Simulation summary

HgF2 (Fm-3m) by DFT-PBE => lattice parameter a 5.644 Å; vs measured: a = 5.54 Å (fluorite type)
α-PtZr by LAK => lattice parameter a 3.470 Å, b-axis length 10.509 Å, cell length c 4.343 Å
PrAs (Fm-3m) by r2SCAN+D4 => lattice parameter a 6.076 Å; vs measured: a = 6.009 Å (NaCl type)
orthorhombic MnGeO3 (Pbca) by BLYP => lattice parameter a 5.606 Å, b-axis length 19.705 Å, cell length c 9.592 Å; vs measured: a = 5.437, b = 19.245, c = 9.228 Å (diffraction, on the paper's own axes)
fcc Cs by HSE06+D3 => lattice parameter a 7.588 Å
ThCr2Si2-type Pd2BaAs2 by revTPSS => lattice parameter a 4.460 Å, cell length c 10.426 Å; vs measured: a = 4.489, c = 10.322 Å (ThCr2Si2-type tetragonal, single crystal, 300 K, powder X-ray diffraction)
cubic OsTe2 (Pa-3) by AM05 => lattice parameter a 6.381 Å; vs measured: a = 6.382 Å (pyrite type)
cubic Rh3Ti (Pm-3m) by BLYP => lattice parameter a 3.908 Å; vs measured: a = 3.815 Å (77.5 to 80 at% Rh, annealed 600 to 1630 C)
Pb4(BO3)2(SO4) (P21/c) by DFT-HSE06 => lattice parameter a 7.045 Å, b-axis length 16.062 Å, cell length c 9.583 Å
tetragonal PdCs2Se8 (I41/acd) by revTPSS => lattice parameter a 15.204 Å, cell length c 13.191 Å
Tl2Te3 (Cc) by DFT-PBE => lattice parameter a 12.135 Å, b-axis length 6.881 Å, cell length c 10.377 Å, beta 120.82 degrees
fluorite-type CoSi2 (Fm-3m) by revTPSS => lattice parameter a 5.304 Å; vs measured: a = 5.367 Å (CaF2 type (C1), X-ray diffraction)
NiTa2O6 (P42/mnm) by PBE+D3 => lattice parameter a 4.753 Å, cell length c 9.079 Å; vs measured: a = 4.716, c = 9.116 Å (50 K, neutron powder diffraction)
Ag2In2GeSe6 (Cc) by PBE0 => lattice parameter a 12.920 Å, b-axis length 7.640 Å, cell length c 12.850 Å, beta 109.16 degrees; vs measured: a = 12.692, b = 7.492, c = 12.644 Å (on the paper's own axes)
trigonal In2Zn3S6 (P3m1) by BEEF-vdW => lattice parameter a 3.929 Å, cell length c 18.600 Å; vs measured: a = 3.87, c = 18.9 Å (X-ray diffraction)
monoclinic ZrSe3 (P21/m) by DFT-r2SCAN => lattice parameter a 5.485 Å, b-axis length 3.780 Å, cell length c 9.747 Å, beta 97.59 degrees; vs measured: a = 5.415, b = 3.753, c = 9.473 Å (295 K, powder X-ray diffraction, on the paper's own axes)
full-Heusler AlVMn2 by MS2 => lattice parameter a 5.788 Å; vs measured: a = 5.897 Å (L2_1)
KIn(TeO3)2 (Pnma) by SCAN => lattice parameter a 13.302 Å, b-axis length 5.848 Å, cell length c 8.257 Å; vs measured: a = 13.304, b = 5.834, c = 8.251 Å (298 K, diffraction, on the paper's own axes)
orthorhombic PbB4O7 (Pmn21) by LAK => lattice parameter a 10.927 Å, b-axis length 4.493 Å, cell length c 4.280 Å; vs measured: a = 10.86, b = 4.463, c = 4.251 Å (293 K, diffraction, on the paper's own axes)
rock salt CaS (Fm-3m) by DFT (LDA) => lattice parameter a 5.564 Å; vs measured: a = 5.697 Å
tetragonal EuSe2 (I4/mcm) by HSEsol => lattice parameter a 6.317 Å, cell length c 7.756 Å; vs measured: a = 6.396, c = 7.859 Å (tetragonal, single crystal, 273 K, single-crystal X-ray diffraction)
trigonal MgBr2 (P-3m1) by DFT-r2SCAN => lattice parameter a 3.852 Å, cell length c 6.532 Å; vs measured: a = 3.815 Å (CdI2 type)
geversite (PtSb2) by optB86b-vdW => lattice parameter a 6.517 Å; vs measured: a = 6.44 Å
orthorhombic CrCs2O4 (Pnma) by vdW-DF3-opt2 => lattice parameter a 8.372 Å, b-axis length 6.240 Å, cell length c 11.100 Å; vs measured: a = 8.363, b = 6.226, c = 11.135 Å (diffraction, on the paper's own axes)
TlCuSe2 (I-42d) by DFT-PBEsol => lattice parameter a 5.844 Å, cell length c 11.766 Å; vs measured: a = 5.844, c = 11.65 Å (chalcopyrite, L.T., 298 K)
cubic SnMnPd2 (Fm-3m) by SCAN => lattice parameter a 6.368 Å; vs measured: a = 6.38 Å (L21, 298 K)
Ir by vdW-DF2 => lattice parameter a 3.983 Å; vs measured: a = 3.839 Å (fcc, 298 K)
B2 RuTi (Pm-3m) by PBE0 => lattice parameter a 3.056 Å; vs measured: a = 3.06 Å
cubic Pt3Ho (Pm-3m) by MS2 => lattice parameter a 4.038 Å; vs measured: a = 4.058 Å (ordered Cu3Au type)
orthorhombic PbTlI3 (Cmcm) by DFT (LDA) => lattice parameter a 4.502 Å, b-axis length 14.563 Å, cell length c 11.485 Å; vs measured: a = 4.622, b = 14.871, c = 11.814 Å (295 K, powder X-ray diffraction, on the paper's own axes)
orthorhombic NbAgO3 (Pbcm) by vdW-DF2 => lattice parameter a 5.753 Å, b-axis length 5.819 Å, cell length c 15.937 Å; vs measured: a = 5.547, b = 5.604, c = 15.642 Å (polycrystal, 295 K, on the paper's own axes)
NaCl-type SrO by vdW-DF2 => lattice parameter a 5.267 Å; vs measured: a = 5.16 Å (cubic)